Within PW91, monoclinic ZrGeSi2O8 (C2) (-4.5% biaxial strain in the (100) plane, other dimensions held) is found to have a computed band-gap energy of 4.43 eV.

cubic antiperovskite Ni3ZnN was studied in SCAN, where its N(E) within ~0.2 eV of EF equals 0.561 states/eV per atom.

Within WC, awaruite (Ni3Fe) is found to have a magnetic moment of 1.18 μB/atom. Experimentally, Ni3Fe (Pm-3m) has a saturation moment per atom of 1.2 μB (Cu3Au type, ordered, approximate).

Within PBE+D3, tetragonal CeLaSb2Te2 (P4mm) (-1.5% uniaxial strain along [100]) is found to have a magnetic moment of 0.10 μB/atom.

rhombohedral CaGaScN2 (R3m) was studied in PBE, where its ΔHf equals -1.04 eV atom⁻¹.

cubic ordered InSb0.25As0.75 (P-43m) was studied in PBE, where its computed band-gap energy equals 0.00 eV.

tetragonal LaYSc2O6 (P4/mmm) was studied in revPBE, where its reciprocal of the direction-averaged inverse hole effective mass equals 0.721 m0.

Within LDA, hexagonal InAlTe3 (P63/mmc) is found to have a calculated density of 5.745 g/cm3, an average nearest-neighbor distance ⟨dNN⟩ of 2.759 Å, an a-axis lattice constant of 4.499 Å, a unit-cell edge length c of 17.30 Å and a d_avg (Te site to first-shell neighbours) of 2.861 Å.

Within r²SCAN+D4, trigonal NaInBr4 (P3m1) is found to have a lowest zone-center optical phonon frequency (negative if imaginary) of 36.76 1/cm.

Within PBEsol, tetragonal Ta3Zr2C5 (I4/mmm) is found to have a N(E) within ~0.2 eV of EF of 0.302 states/eV per atom.

Within Buckingham (force field), bronze-phase titanium(IV) oxide (-1% uniaxial strain along [010]) is found to have an average volume per atom of 11.9 Å^3/atom. Measurements on unstrained TiO2 (P42/mnm) find a volume of 10.39 Å³/atom (diffraction).

monoclinic WMo2S6 (Cm) (-1.5% biaxial strain in the (001) plane) was studied in PBE+D3(BJ), where its a-axis lattice constant equals 5.382 Å, its unit cell dimension b equals 9.322 Å, its unit-cell edge length c equals 6.307 Å, its calculated density equals 6.219 g/cm3, its average nearest-neighbor distance ⟨dNN⟩ equals 2.392 Å and its shortest center-to-vertex distance in the W coordination polyhedron equals 2.392 Å.

Within PBEsol, SnWO5 (Pm) (-1.6% biaxial strain in the (001) plane) (remark: doubtful) is found to have an effective mass of electrons of 0.72 m0.

Within WC, an atomically thin sheet of iron dibromide (on the lattice of FeCl2) is found to have a N(E) within ~0.2 eV of EF of 0.698 states/eV per atom, a spin polarisation of the electronic states near the Fermi level of -99.99 % and a maximum spin magnetic moment on a single atom of 3.491 μB.

Within PBE+D3(BJ), an atomically thin sheet of Bi2Te2S (remark: doubtful) is found to have a conduction band minimum below the vacuum level of 4.10 eV.

Within PBEsol, orthorhombic Pb2SbNbO6 (Pmm2) is found to have a calculated density of 7.536 g/cm3, an average nearest-neighbor distance ⟨dNN⟩ of 2.052 Å, an a-axis lattice constant of 3.929 Å, a unit cell dimension b of 7.966 Å, a unit-cell edge length c of 5.105 Å and an average nearest-neighbor distance at the 5-coordinate Nb site of 1.946 Å.

monoclinic Ca5ZnO6 (P2/m) was studied in HSE06@PBE, where its computed Eg^dir equals 4.970 eV.

monoclinic MnSSe (P2/m) was studied in vdW-DF-C09, where its average volume per atom equals 18.1 Å^3/atom.

Within PBE, orthorhombic TaNb5N6 (Pmm2) (+1% uniaxial strain along [100]) is found to have an average volume per atom of 10.9 Å^3/atom.

rhombohedral ordered Hf0.5Zr0.5O2 (R-3m) was studied in SevenNet-0+D3(BJ) (machine-learned potential), where its ΔHf equals -3.49 eV atom⁻¹.

Within RPBE, hexagonal NiCu (P-6m2) (remark: doubtful) is found to have a N(E) within ~0.2 eV of EF of 0.838 states/eV per atom.

Within LDA, SnPbSeTe (Pm) (remark: doubtful: it includes the strain energy of another functional's geometry) is found to have a ΔHf of -0.35 eV atom⁻¹.

tetragonal La2MoFeSi2 (P-4m2) was studied in SevenNet-0 (machine-learned potential), where its incompressibility equals 67 GPa.

Within WC, cubic Mg3NH3 (Pm-3m) is found to have an effective mass of electrons of 0.45 m0.